First-principles data

- Cu2HPS4 (space group P1): SG4 E_f -0.22 eV atom⁻¹
- Ru4Pt (space group P63/mmc), Pd replacing Pt (Pd_Pt), 25% Pd: LDA DOS within ~0.4 eV of EF 0.909 states/eV per atom
- In3AlP4 (space group R-3m): HSE06 calculated E_gap 0.00 eV; vs expt.: In3AlP4 (alloy, P63mc): band gap = 2.05 eV (nanostructure, 300 K, cathodoluminescence)
- Ba2MgF6 (space group P-3m1): GW (G₀W₀@PBEsol) calculated minimum direct band gap 10.70 eV
- Hf3Ta2S3Se7 (space group P3m1), neutral Ta vacancy (site 2 of 2), 45-atom cell, from the pure elements: MACE-MPA-0 (machine-learned potential) (remark: doubtful: it includes the strain energy of another functional's geometry) E_form 3.08 eV
- Li2TeI6 (space group R-3), two-dimensional (2D) nanosheet, 1 layer: HSE06+D3 energy of cleavage 0.13 J m-2
- SnTiF6 (space group C2/c): HSE06 calculated widest band gap in the vicinity of the Fermi level 4.083 eV, calculated gap between the highest occupied and lowest unoccupied levels 4.083 eV
- MgTi2O4 (space group I41/amd): PBEsol DOS within ~0.4 eV of EF 0.571 states/eV per atom